First-principles data

1. Pb2CuO2Cl2 [I4/mmm]: rev-vdW-DF2 formation energy per atom -1.1 eV per atom
2. tetragonal Cu2NiFe [#99]: optPBE-vdW average DOS within approximately ±0.2 eV of the Fermi level 0.714 states/eV per atom, Fermi-surface average of v_F 3.666 10⁵ m/s, electron spin polarization in an energy window around E_F -47.79 %, maximum local spin moment 2.575 μB, MAE per atom (> 0 for easy axis) 0.022 meV per atom, MAE density (easy axis if positive) 0.296 MJ/m³
3. bromoform (CHBr3) [#173], P = 4.5 GPa: HSE06+D3 ΔV/V_0 -27.12 %
4. orthorhombic GaIn3As2Sb2 [#25], ε_[010] = -1%, uniaxial: DFT-PBEsol V/N 30 Å³/atom
5. trigonal Ni2PtMo6 [#164]: DFT-HSE06 formation energy per atom 0.3 eV per atom
6. TiRhCoGe [R3m], +0.8% biaxial strain in the (0001) plane: DFT-r2SCAN net magnetic moment μ 0.0 μB per atom
7. orthorhombic AlZnHf2 [#47]: DFT-r2SCAN average DOS within approximately ±0.2 eV of the Fermi level 0.667 states/eV per atom, Fermi-surface average of v_F 3.562 10⁵ m/s, Hill shear modulus 52.38 GPa, polycrystalline Young's modulus (Hill) 136.6 GPa, ν_VRH 0.304, longitudinal wave velocity of the polycrystalline aggregate 4.254 km s⁻¹
8. tetragonal Ni4MnY2As3 [#115]: mBEEF average DOS within approximately ±0.2 eV of the Fermi level 0.548 states/eV per atom, electron spin polarization in an energy window around E_F 6.09 %, maximum local spin moment 3.752 μB
9. monoclinic Te [#4]: HSE12s computed E_g 0.6 eV; vs experimental value: Te (trigonal): band gap 0.33 eV (10 K, direct, light polarised parallel to c, exciton absorption)
10. monoclinic C14H8S6 [#14], P = 2 GPa: r²SCAN+D3(BJ) unit-cell parameter a 7.352 angstrom, lattice parameter b 5.795 angstrom, length of lattice vector c 30.64 angstrom, crystal density 1.902 g/cm3, avg. NN distance r_NN 1.277 angstrom, minimum first-shell coordination distance d_min of C 1.074 angstrom; vs experimental value: C14H8S6 (P21/c): a = 7.829 Å (single crystal, 298.1 K, single-crystal X-ray diffraction, on the paper's own axes)
11. monoclinic PtHfSSe3 [#8]: PET-OMAD-S+D3(BJ) (machine-learned potential) Hill shear modulus 25.95 GPa, polycrystalline Young's modulus (Hill) 67.61 GPa, ν_VRH 0.303
12. TaMo2BC [Pmc21]: DFT-PBEsol Debye temperature Θ_D from the average sound velocity 482.9 K
13. trigonal AlGa4InN6 [#143], under uniaxial strain of -1.5% in the [0001] direction, other dimensions fixed: DFT (LDA) computed E_g 2.0 eV
14. orthorhombic Zn3HgSeTe3 [#38]: DFT-PBEsol min. optical phonon freq. at Γ (imag. as negative) 18.21 1/cm
15. trigonal ZrP2O6H2 [#164], -0.8% biaxial strain parallel to (0001): HSE06+D3 lattice strain Δd/d_0 of the (0001) planes 1.273 %
16. Ag8In3Sn [R3m]: HSE12 V/N 20 Å³/atom
17. orthorhombic CaSe2 [#33]: OFR2 computed minimum direct band gap 1.432 eV
18. triclinic GaAl2Zn3Au3Ti3 [#2], P-1 site ordering, fraction of unlike pairs = 67%: r²SCAN+SOC average DOS within approximately ±0.4 eV of the Fermi level 0.549 states/eV per atom
19. NbCo2Ag [Fm-3m]: DFT (LDA) computed E_g 0.0 eV
20. MgMoN2 [P63/mmc]: QSGW computed minimum direct band gap 2.385 eV
21. TiRuAs [P-62m], on the lattice of TiFeAs: OFR2 average DOS within approximately ±0.2 eV of the Fermi level 0.667 states/eV per atom
22. rhombohedral Al3In4NSb6 [#160]: PET-OMat-S (machine-learned potential) bulk elastic modulus 43 GPa
23. Hf2TiVO8 [Pmm2], at 4.5 GPa: LDA+U net magnetic moment μ 0.1 μB per atom
24. trigonal LuCaLiF6 [#143]: MACE-MPA-0 (machine-learned potential) V/N 12 Å³/atom